compound & symmetry & case & functional & remark & result & lab value \\
\hline
c-BP & - & at p = 10 GPa & DFT-PBE & - & elastic constant C44 203.6 GPa; Poisson's ratio (Hill average) 0.159; longitudinal speed of sound in a polycrystal 11.76 km/s; transverse speed of sound in a polycrystal 7.486 km/s; elastic Debye temperature 1098 K & BP (F-43m) at ambient pressure: Poisson's ratio = 0.15 (polycrystal, derived from nanoindentation modulus and X-ray bulk modulus); BP (sphalerite, F-43m) at ambient pressure: Debye temperature = 980 K (approximate); BP (zincblende, F-43m) at ambient pressure: C44 = 160 GPa (298 K, Brillouin scattering) \\
InAlSi & F-43m & on the lattice of LiAlSi & DFT-PBEsol & - & density of states within about 0.2 eV of the Fermi level 0.342 states/eV per atom; mean Fermi velocity 9.241 10⁵ m/s & - \\
RuPtAgAl & F-43m & - & rVV10 & - & density of states within about 0.2 eV of the Fermi level 0.957 states/eV per atom; mean Fermi velocity 3.306 10⁵ m/s & - \\
ordered Sc0.5In0.5N & R-3m, rhombohedral & - & DFT-PBE & - & bulk modulus 179 GPa & - \\
V & Im-3m & - & DFT-PBEsol & - & density of states within about 0.2 eV of the Fermi level 1.708 states/eV per atom; mean Fermi velocity 4.102 10⁵ m/s; Drude plasma energy (mean over directions) 8.446 eV; resistivity times mean free path, ρλ (mean over directions) 3.358 10⁻¹⁶ Ω m² & plasma energy = 4.92 eV (from infrared Drude fit, optical) \\
MoSiC2 & P-4m2, tetragonal & - & AM05 & doubtful: it includes the strain energy of another functional's geometry & formation energy 0.4 eV/atom & - \\
YNiSb & F-43m & +3.6% biaxial strain in the (001) plane & PET-OMAD-S (machine-learned potential) & - & volume 22 Å³/atom & unstrained YNiSb (F-43m): volume = 20.96 Å³/atom (diffraction) \\
MoZr3N4 & P-6m2, hexagonal & - & DFT-r2SCAN & - & lowest optical phonon at the zone centre (negative if imaginary) 82.75 cm⁻¹ & - \\